We ran HISS on lanthanum tin selenide (La4SnSe3) (I4/mmm, No. 139) (+0.8% uniaxial strain along [100]) and found that its volume is 30.4 Å³ per atom. We ran PET-OMat-S+D3(BJ) (machine-learned potential) on aluminum gallium tin iodide (AlGaSnI6) (R3, No. 146) (+1% uniaxial strain along [1-100]) and found that its volume is 39.8 Å³ per atom. We ran DFT (PBEsol) on the V-Rh compound VRh4 (I4/m, No. 87) and found that its volume is 13.3 Å³ per atom. When Zn2SSe (P-4m2) is calculated with optB88-vdW, the volume is 22.0 Å³ per atom. We ran hybrid DFT (HSE06) on ordered Si0.5Ge0.25Sn0.25 (Pmm2, No. 25) and found that its volume is 24.0 Å³ per atom. We ran DFT (r2SCAN) on Li2AlBSe4 (I-4, No. 82) and found that its volume is 20.6 Å³ per atom. When calcium magnesium selenide (CaMgSe2) (C2/m, No. 12) is calculated with MACE-MPA-0 (machine-learned potential), the volume is 28.5 Å³ per atom. When cesium vanadium oxide (Cs3VO4) (Imm2, No. 44) is calculated with DFT (r2SCAN), the volume is 23.9 Å³ per atom. We ran SCAN on ordered Al0.25Ga0.75P0.5As0.25Sb0.25 (Pmm2, No. 25) and found that its volume is 22.8 Å³ per atom. When PtCu3 (Pm-3m) (+3% uniaxial strain along [110]) is calculated with PET-OMAD-S (machine-learned potential), the volume is 12.4 Å³ per atom. When ordered Sr0.5Ca2.5Ga2As4 (C2, No. 5) is calculated with HISS, the volume is 24.8 Å³ per atom. We ran DFT (r2SCAN) on Mg3SiO (Pm-3m, No. 221) and found that its volume is 14.7 Å³ per atom. Measurements on TiIr3 (Pm-3m) find a volume of 14.21 Å³/atom (diffraction). We ran r2SCAN+rVV10 on L12 TiIr3 and found that its volume is 14.3 Å³ per atom. We ran rMS-RPBEl on ordered Ge0.75Si0.25 (R3m, No. 160) (-1% biaxial strain in the (0001) plane) and found that its volume is 22.0 Å³ per atom. We ran r2SCANh on FrRbAg2Te2 (P-3m1) and found that its volume is 36.7 Å³ per atom. When CaCuBN (P4/nmm) is calculated with DFT (PBEsol), the volume is 12.0 Å³ per atom.